When ReW6 in No. 2 is calculated with LDA, the density of electronic states g(E) within roughly 0.4 eV on either side of the Fermi level is 0.630 states/eV per atom.
We ran LDA on NiMoSi in No. 216 and found that its density of electronic states g(E) within roughly 0.4 eV on either side of the Fermi level is 1.423 states/eV per atom and its maximum local spin moment is 0.000 Bohr magnetons.
Measurements on MnGa4 (Im-3m) find an ordered moment of 0.8 μB (for Mn, at 1.5 K, by neutron powder diffraction, on a polycrystal). When MnGa4 in Im-3m is calculated with TPSS, the density of electronic states g(E) within roughly 0.4 eV on either side of the Fermi level is 0.308 states/eV per atom and the maximum local spin moment is 1.393 Bohr magnetons.
We ran PW91 on a Nb atom occupying a Zr lattice site in Ti2ZrN3 in No. 164 (site fraction 1/4) and found that its density of electronic states g(E) within roughly 0.4 eV on either side of the Fermi level is 0.387 states/eV per atom.